Simulation summary

Co8P8Te5Se3 in P1 by r²SCAN => volume 16.1 Å³ per atom
Co₄Pd in P3̄m1 by GGA-PBEsol => volume 11.4 Å³ per atom
VMoRu in P4/nmm by MACE-MPA-0 (machine-learned potential) => volume 14.5 Å³ per atom
CaZnIn4 in Cmcm by GGA-PBEsol => volume 24.0 Å³ per atom
NbTe₂ in Cm by r²SCAN+D3(BJ) => volume 26.9 Å³ per atom [measured: NbTe2 (C2/m): volume 26.20 Å³/atom (diffraction)]
WNi₂Co in Ama2 by r²SCAN (remark: doubtful: the cells may be in different spin or electronic states, so their differences needn't come from the stated change) => volume 11.5 Å³ per atom
Cs₆KNaS₄ in I4̄2m by PET-MAD-S 1.6 (machine-learned potential) => volume 41.7 Å³ per atom
K₂CuVSe₄ in Fddd by r²SCAN => volume 27.7 Å³ per atom [measured: volume 27.39 Å³/atom (293 K, diffraction)]
LaCuSO in R3m by r²SCAN => volume 22.6 Å³ per atom [measured: LaCuSO (P4/nmm): volume 17.00 Å³/atom (diffraction)]
scheelite-type KRuO₄ by MACE-MPA-0 (machine-learned potential) => volume 19.2 Å³ per atom [measured: volume 17.03 Å³/atom (diffraction)]
La₂Y₂LuP₅ in C2/m by MACE-MPA-0 (machine-learned potential) => volume 24.4 Å³ per atom
Eu₂PtCuAl₄ in Pm by GGA-PBEsol => volume 19.6 Å³ per atom
Sr₂WO₅ in C2 by GGA-PBEsol => volume 17.1 Å³ per atom
CaAlSi in I4₁md by MACE-MPA-0 (machine-learned potential) => volume 22.1 Å³ per atom
ZrPtGe in Pnma by MACE-MPA-0 (machine-learned potential) => volume 17.4 Å³ per atom [measured: volume 16.91 Å³/atom (295 K, diffraction)]
BaCa4Te3Se2 in Cm by PET-OMAD-S (machine-learned potential) => volume 30.7 Å³ per atom